Simulation summary

formula; space group; case; measured; theory; remark; result
LaTa2Ru3; P4/mmm; -; -; TM; doubtful: it includes the strain energy of another functional's geometry; formation energy from the elements -0.29 eV per atom
MgScGa; P6_3/mmc; -; -; r²SCAN; -; formation energy from the elements -0.49 eV per atom
TaRhAl2; P4/mmm; -; -; PBEsol+DMFT; -; "maximum long-time d-shell magnetic moment in the paramagnetic phase 0.044 μ_B; maximum short-time (τ = 0) d-shell moment 1.108 μ_B; effective mass enhancement 1.028"
Cs2As3; Fmmm; Sn-on-As substitution (Sn_As) (site 2 of 2), 1 in every 18 substituted; -; r²SCAN+rVV10; -; "total spin moment ms of the cell 1 μ_B; maximum site-projected spin moment 0.144 μ_B"
NiAuSn4; P4/mmm; (101) surface, 11.2 Å film; -; HSE; doubtful: it includes the strain energy of another functional's geometry; surface energy 0.47 J/m^2
BaCaBiBr(10-11) slab; R-3m; t_film = 4.5 Å; -; r²SCAN+rVV10; -; IP 4.44 eV
Hf2Zr2CoRuSi4; Cm; -; -; r²SCAN; -; "electronic density of states near the Fermi level (within about 0.4 eV) 0.525 states/eV per atom; HfZrCoSi2–HfZrRuSi2 mixing energy (C2/m endmembers as reference) 10.43 meV/atom"
Al6BP7; R3m; neutral P interstitial, 42-atom cell, from the pure elements; -; PET-OMat-S (machine-learned potential); -; formation energy 0.09 eV
Hf2TaNi(1 1 0) slab; P4/mmm; t_film = 6.6 Å; -; r²SCAN; -; surface energy 2.00 J/m^2
Mn3FeSi4; R3; -; -; HISS; -; "electronic density of states near the Fermi level (within about 0.4 eV) 0.249 states/eV per atom; spin polarization around the Fermi energy -26.47 %; maximum site-projected spin moment 3.028 μ_B"
Ti3SiO8; P2/m; Bi-on-Si substitution (Bi_Si), 1 in every 4 substituted; -; r²SCAN+D3(BJ)-ATM; -; substitutional energy 6.18 eV
Cu2InAlS2Se2; C2; (100) surface, 8.3 Å film; -; GGA-PBEsol; -; surface energy 0.89 J/m^2
A15 V3Pd; -; -; -; GGA-PBEsol; -; "Poisson's ratio (Voigt–Reuss–Hill average) 0.326; longitudinal sound velocity vl (polycrystalline) 6.400 km s⁻¹; isotropic aggregate VS 3.254 km s⁻¹; Debye temperature from elastic wave velocities 457.2 K"
ferric arsenate; P-1; -; FeAsO4 (P21/c): ordered moment 4.01 μB (for Fe, 4.2 K, time-of-flight neutron powder diffraction); HSE; -; "calculated largest Eg near the Fermi energy 4.148 eV; calculated ε(lowest unoccupied) − ε(highest occupied) 4.148 eV; maximum site-projected spin moment 4.076 μ_B"
Rh2Ni3(0 0 1) slab; Immm; t_film = 19.2 Å; -; WC; -; total magnetic moment per atom 0.64 μB/atom
Rh2CoAl3; P4/mmm; neutral Rh-on-Co antisite defect (Rh_Co), 24-atom supercell, elemental reference states; -; OFR2; doubtful: it includes the strain energy of another functional's geometry; formation energy -0.88 eV
ordered HfS0.5Se1.5; -; neutral Hf vacancy (V_Hf) (site 3 of 3) in a sheet, supercell size: 36 atoms; -; GGA-PBEsol; doubtful; E_vac − EF 5.99 eV
CsRbZn2P2(11-20) slab; P-3m1; t_film = 8.1 Å; -; HISS; -; calculated Eg 2.20 eV
MgAg3Zn3; P63/m; (10-10) surface, 13.0 Å film; -; HSE; -; electronic density of states near the Fermi level (within about 0.2 eV) 0.254 states/eV per atom
La2Ru3CoGa4; C222; Ir-on-Ru substitution (Ir_Ru) (site 2 of 3), 1 in every 9 substituted; -; HSE; doubtful: the average over energy may be far from the value at the Fermi level itself, and can even change the other way; electronic density of states near the Fermi level (within about 0.4 eV) 0.324 states/eV per atom
Hf3RhCo2(0 1 0) slab; Cmmm; t_film = 13.4 Å; -; r²SCAN; -; E_vac − EF 3.88 eV
Sc2BiS(11-20) slab; R-3m; t_film = 7.6 Å; -; r²SCAN; -; "mean nearest-neighbor separation 2.642 Å; film thickness t from the outermost nuclear positions 6.658 Å; minimum interatomic distance 2.544 Å"
Fe8Ir(1 1 0) slab; I4/mmm; t_film = 12.1 Å; -; vdW-DF-C09; -; "electronic density of states near the Fermi level (within about 0.2 eV) 0.937 states/eV per atom; spin polarization around the Fermi energy -5.61 %; maximum site-projected spin moment 2.894 μ_B"
Sc3ZnGa2; P-3m1; Pb substituting for Ga (site 2 of 3), 1 in 12; -; vdW-DF3-opt1; doubtful: it includes the strain energy of another functional's geometry; substitutional energy 0.76 eV